ordered PbS0.25Se0.5Te0.25 (No. 123)
functional: HISS
calculated minimum direct band gap: 0.629 eV

LaYV2O8 (No. 82), (100)-plane biaxial strain: -3%
functional: HISS
calculated minimum direct band gap: 5.130 eV

ordered Mg0.25Hg0.5Zn0.25Se (No. 160), under uniaxial strain of +0.8% in the [0001] direction
functional: HISS+SOC
calculated minimum direct band gap: 1.163 eV
strain-induced change in total energy: 0.390 meV atom⁻¹
axial stress under uniaxial loading (tensile positive): 0.599 GPa

SrBi2O6 (No. 162), at 6 GPa
functional: HSE06 hybrid DFT
calculated minimum direct band gap: 3.079 eV

KLuIn2Br6 (No. 146)
functional: r²SCAN+rVV10
remark: doubtful: it relaxed to a cell whose proportions differ from the given one's by over 8%
calculated minimum direct band gap: 3.574 eV

B1 sodium bromide
functional: HSEsol
calculated minimum direct band gap: 5.299 eV
experiment: optical gap 6.7 eV (lowest absorption peak)

rutile germanium dioxide (No. 136), under uniaxial strain of +1.6% in the [110] direction
functional: GLLB-SC
calculated minimum direct band gap: 3.472 eV
experiment: unstrained GeO2 (rutile, P42/mnm): band gap 4.68 eV

ordered Al0.75Ga0.25P0.25As0.25Sb0.5 (No. 38)
functional: HISS
calculated minimum direct band gap: 1.317 eV

KLiCu2Br4 (I222), +1% uniaxial strain along [010], other dimensions held
functional: DFT (PBEsol)
calculated minimum direct band gap: 2.745 eV

BaAu2SnSe4 (No. 23)
functional: r²SCAN0
calculated minimum direct band gap: 2.390 eV

Ag2Au2SnPbO4 (No. 5), (001)-plane biaxial strain: -1%
functional: LAK
calculated minimum direct band gap: 1.327 eV

SiO2 (Ibam), -3.6% uniaxial strain along [100]
functional: r2SCAN meta-GGA
calculated minimum direct band gap: 6.704 eV
experiment: unstrained SiO2 (P42/mnm): optical gap 8.75 eV (single crystal, 290 K, optical absorption threshold)

NaCuF2 (R-3m)
functional: evGW0@r²SCAN
calculated minimum direct band gap: 5.496 eV

RbK2LaBr6 (No. 146), (0001)-plane biaxial strain: -0.5%
functional: N12
calculated minimum direct band gap: 3.274 eV

NaN3 (P4/mmm)
functional: HSE06@PBE
calculated minimum direct band gap: 3.772 eV

B4N3P (No. 8)
functional: evGW0@r²SCAN
calculated minimum direct band gap: 2.216 eV

ordered GeS0.5Te0.5 (No. 160), at 2 GPa
functional: LDA (VWN)
calculated minimum direct band gap: 0.490 eV

rhombohedral barium titanate (No. 160), under uniaxial strain of -0.8% in the [1-100] direction
functional: ωB97X
calculated minimum direct band gap: 8.962 eV
experiment: unstrained BaTiO3 (tetragonal, P4mm): smallest direct gap 3.13 eV (single crystal, 298 K, from k^2 extrapolation, optical absorption edge)

ordered Mg0.5Cd0.5S0.5Se0.5 (No. 156), (0001)-plane biaxial strain: +2%
functional: r2SCAN meta-GGA
calculated minimum direct band gap: 1.815 eV

ceria (CeO2), under uniaxial strain of +0.8% in the [110] direction
functional: HSE06 hybrid DFT
calculated minimum direct band gap: 3.634 eV
experiment: unstrained CeO2 (fluorite, Fm-3m): smallest direct gap 3.37 eV (powder, diffuse reflectance)

Si3Ge2Sn (No. 119), under uniaxial strain of +2.4% in the [001] direction
functional: HSE06 hybrid DFT
calculated minimum direct band gap: 0.869 eV

monoclinic bismuth oxide, at 10 GPa
functional: HSE06 hybrid DFT
calculated minimum direct band gap: 3.308 eV
experiment: Bi2O3 (β, tetragonal, P-421c) at ambient pressure: band gap 2.58 eV

K2LiAlH6 (Fm-3m), +1.6% biaxial strain in the (001) plane, other dimensions held
functional: HSEsol
calculated minimum direct band gap: 3.724 eV

Mg2KInS4 (No. 121)
functional: r2SCAN meta-GGA
calculated minimum direct band gap: 2.943 eV

Hg2Zn2SSe3 (R3m)
functional: HSE06 hybrid DFT
calculated minimum direct band gap: 0.595 eV

Ca4MgTe5 (No. 71)
functional: DFT (PBEsol)
calculated minimum direct band gap: 1.756 eV

NaAg3SiSe4 (P-43m)
functional: GW (G0W0@HSE06)
calculated minimum direct band gap: 2.150 eV

Ca2Sn3O8 (No. 12), at 15 GPa
functional: DFT (PBEsol)
calculated minimum direct band gap: 3.441 eV

wurtzite-derived Mg2PN3, (100)-plane biaxial strain: +2%
functional: HSE06 hybrid DFT
calculated minimum direct band gap: 5.770 eV

potassium niobate (No. 38), (010)-plane biaxial strain: +1.6%
functional: HSE06 hybrid DFT
calculated minimum direct band gap: 4.308 eV

Cs2RbRhF6 (No. 148), applied [11-20]–[0001] shear of +1.5%
functional: optB86b-vdW
calculated minimum direct band gap: 2.208 eV

ordered ZnTe0.5Se0.5 (No. 8), (001)-plane biaxial strain: +0.8%
functional: r2SCAN meta-GGA
calculated minimum direct band gap: 1.619 eV
experiment: unstrained ZnTe0.5Se0.5 (alloy, F-43m): band gap 2.3 eV